First-principles data

## Na₃Ag₃Sb₂ (sodium silver antimonide) [R3̄m]
DFT-PBEsol results
lowest optical phonon at the zone centre (negative if imaginary): 43.10 cm⁻¹

## CaPdO₃ (calcium palladium oxide) [P6₃mc], lattice fixed to that of BaPdO₃
hybrid DFT (HSE06) results
calculated band gap: 3.4 eV

## O₆PtSrTe [P312], -1.5% (0001) biaxial strain
DFT (r2SCAN) results
energy relative to the unstrained cell: 5.616 meV/atom
mean in-plane stress, positive in tension: -4.239 GPa

## I₅K₂P [I4mm]
DFT (r2SCAN) results
volume: 44 Å³/atom

## FNa₃Te [Pm3̄m], -2.4% biaxial (001) strain at constant perpendicular cell length
MACE-MPA-0 (machine-learned potential) results
remark: without LO-TO splitting
highest zone-center phonon: 260 cm-1

## rocksalt niobium monocarbide, -1% (110) biaxial strain
hybrid DFT (HSE06) results
calculated band gap: 0.0 eV
expt.: unstrained NbC (NaCl type, Fm-3m): band gap 0 eV (a metal, no gap)

## intermetallic Ni₂CuAl [I4/mmm]
PET-OMat-S (machine-learned potential) results
formation energy: -0.4 eV/atom
expt.: Ni2CuAl (alloy, Pm-3m): formation enthalpy -155.6 kJ/mol (high-temperature direct reaction calorimetry)

## Ni₃In₂Se₂ (nickel indium selenide) [R3̄m]
SevenNet-0 (machine-learned potential) results
remark: without LO-TO splitting
highest zone-center phonon: 324 cm-1

## Cs2SrCd2S4 [C2/m]
SevenNet-l3i5 (machine-learned potential) results
bulk modulus: 24 GPa

## intermetallic LiYPdSn [F4̄3m]
DFT-PBEsol results
remark: doubtful
mean electronic relative permittivity: 21.07
mean lattice thermal conductivity at 300 K: 5.402 W/(m K)
mean lattice thermal conductivity at 300 K with a single isotope of each element: 5.706 W/(m K)
long-wavelength refractive index (mean over directions): 4.591

## AuLaOS₂ [P2₁]
PBEsol+D3(BJ) results
remark: doubtful: it includes the strain energy of another functional's geometry
formation energy: -1.3 eV/atom

## intermetallic RuPdZnGa [F4̄3m]
MACE-MPA-0 (machine-learned potential) results
shear modulus (Hill average): 65.88 GPa
Young's modulus (Hill average): 174.4 GPa
elastic constant C11: 225.8 GPa
elastic constant C12: 134.1 GPa
elastic constant C44: 83.99 GPa
Poisson's ratio (Hill average): 0.324

## intermetallic W₂Co₆AlCu₃ [I4mm]
PBEsol+DMFT results
largest lasting moment of a d shell in the paramagnet: 0.873 μB
largest instantaneous moment of a d shell: 1.576 μB
mass enhancement of the quasiparticles: 2.069

## Mg₃O₈SiZn₃ [C2/m]
SevenNet-l3i5 (machine-learned potential) results
formation energy: -2.1 eV/atom

## BaN₂O₂Sr₄ [C2/m]
DFT-PBEsol results
electron effective mass: 0.31 m_e

## BaCaAuAg [F-43m]
DFT-PBEsol results
density of states within about 0.2 eV of the Fermi level: 0.656 states/eV per atom
mean Fermi velocity: 5.171 10⁵ m/s
shear modulus (Hill average): 11.21 GPa
Young's modulus (Hill average): 30.73 GPa
elastic constant C11: 59.37 GPa
elastic constant C12: 29.89 GPa

## LiAg3TiS4 [P-43m]
DFT (r2SCAN) results
volume: 23 Å³/atom

## NbCoSi (niobium cobalt silicide) [F4̄3m], lattice fixed to that of VCoSi
DFT (r2SCAN) results
calculated smallest direct gap: 1.296 eV

## CaNi2Si [Pmmn], on the lattice of BaNi2Si
r²SCAN+rVV10 results
calculated band gap: 0.0 eV

## rubidium iodide [P6₃/mmc]
DFT-PBEsol results
volume: 49 Å³/atom
expt.: RbI (Fm-3m): volume 49.21 Å³/atom (diffraction)

## CsTl₂BiF₆ (cesium thallium bismuth fluoride) [R3]
HISS+SOC results
electron effective mass: 1.14 m_e

## tritin tetroxide [P2₁/c], +3.6% biaxial (100) strain at constant perpendicular cell length
hybrid DFT (HSE06) results
calculated band gap: 2.9 eV
expt.: Sn3O4 (P21/c): band gap 2.46 eV (powder, nanostructure, UV-vis diffuse reflectance)

## cubic LaFeO3 [Pm-3m]
TM results
density of states within about 0.2 eV of the Fermi level: 0.526 states/eV per atom
spin polarisation near the Fermi level: -66.03 %
largest spin moment on one atom: 2.473 μB
expt.: LaFeO3 (orthorhombic perovskite, Pnma): ordered moment 4.6 μB (for Fe)

## GeLa₂SnZn₂ [P6̄m2]
hybrid DFT (HSE06) results
volume: 25 Å³/atom

## intermetallic SrAu₂ [Fd3̄m], lattice fixed to that of SrPd₂
MS-PBEl results
calculated band gap: 0.0 eV

## ZnCo₃Ge₂ (zinc cobalt germanide) [P6/mmm]
hybrid DFT (HSE06) results
calculated band gap: 0.0 eV

## intermetallic LaNiBi [P6₃/mmc]
PET-OMat-S (machine-learned potential) results
elastic constant C44: 36.02 GPa
Poisson's ratio (Hill average): 0.345
longitudinal speed of sound in a polycrystal: 3.393 km/s
transverse speed of sound in a polycrystal: 1.649 km/s
elastic Debye temperature: 188.4 K

## AlAsGaSb [P3m1]
mBEEF results
hole mass (harmonic mean over directions): 0.152 m_e

## Fr₂MoAgCl₆ (francium molybdenum silver chloride) [Fm3̄m]
DFT-PBEsol results
formation energy: -1.3 eV/atom

## MgLuAlO₄ (magnesium lutetium aluminum oxide) [Imma], uniaxial [010] strain of +1%
DFT (r2SCAN) results
lattice constant a: 5.965 Å
lattice constant b: 6.337 Å
lattice constant c: 8.569 Å
density: 5.952 g/cm³
mean distance to the nearest neighbour: 1.986 Å
shortest distance from Al to its first shell of neighbours: 1.919 Å

## elpasolite Rb2KGaF6 [Fm-3m]
DFT-PBEsol results
calculated band gap: 6.1 eV

## intermetallic SrPd₂Al₃ [P6/mmm], lattice fixed to that of SrCu₂Al₃
DFT (r2SCAN) results
lowest optical phonon at the zone centre (negative if imaginary): 110.1 cm⁻¹